Computed values

With r2SCAN+rVV10, we obtain for ScNdSb (I4/mmm) a formation energy of -1.04 eV per atom.

With r2SCAN+rVV10 shifted to the HSE06 gap, we obtain for TaP<sub>4</sub>S<sub>4</sub>Cl<sub>5</sub> (P-1) a n(0) of 2.25, an ion-clamped dielectric constant of 5.04, a refractive index at a wavelength of 589 nm of 2.38, a Δn(λ → ∞) of 0.022, a Δn at 589 nm of 0.045 and a direct-transition absorption onset at α = 1 × 10⁴ cm⁻¹ of 2.66 eV.

With r2SCAN, we obtain for ZnNiSc (Pnma) a plasma frequency of 3.91 eV, a Fermi velocity v<sub>F</sub> (rms) of 4.20 ×10⁵ m/s, a resistivity–mean free path product (ρλ) of 14.4 ×10⁻¹⁶ Ω m², a minimum plasma frequency of 2.69 eV, a maximum plasma frequency of 4.88 eV and a ρλ product along the best axis of 9.09 ×10⁻¹⁶ Ω m².

In experiments on DyRh3Si2 (P6/mmm), the volume is 15.38 Å³/atom (diffraction). With r2SCAN, we obtain for DyRh3Si2 (P6/mmm, hexagonal) a volume per atom of 15.8 Å³/atom.

Calculations on Pt<sub>3</sub>CaGe (P4mm) with r2SCAN yield a principal component of the electric field gradient at the calcium site of 1.89 ×10²¹ V/m², a calcium electric field gradient (EFG) asymmetry parameter of 0.00, a magnitude of the Ca quadrupole coupling constant of 1.86 MHz, a highest NQR transition frequency for Ca of 0.399 MHz, a principal component of the electric field gradient at the germanium site of -8.26 ×10²¹ V/m² and a germanium electric field gradient (EFG) asymmetry parameter of 0.00.

With r2SCAN, we obtain for Ti2Pd6Cu (Fmmm) a mean Bader effective charge Q<sub>B</sub> of Ti of 1.56 e, a mean Bader effective charge Q<sub>B</sub> of Pd of -0.52 e and a mean Bader effective charge Q<sub>B</sub> of Cu of -0.03 e.

With r2SCAN, we obtain for MnAl3 (I4/mmm) an electron occupation of the 3d subshell per manganese atom of 5.9, a centroid of the occupied Mn 3d PDOS (E<sub>F</sub> = 0) of -2.87 eV, an electron occupation of the 3p subshell per aluminum atom of 2.3 and a centroid of the occupied Al 3p PDOS (E<sub>F</sub> = 0) of -4.74 eV.

Calculations on C<sub>18</sub>H<sub>20</sub>CuN<sub>6</sub>O<sub>8</sub> (P-1) with HSE06 yield a calculated min. direct gap of 3.83 eV.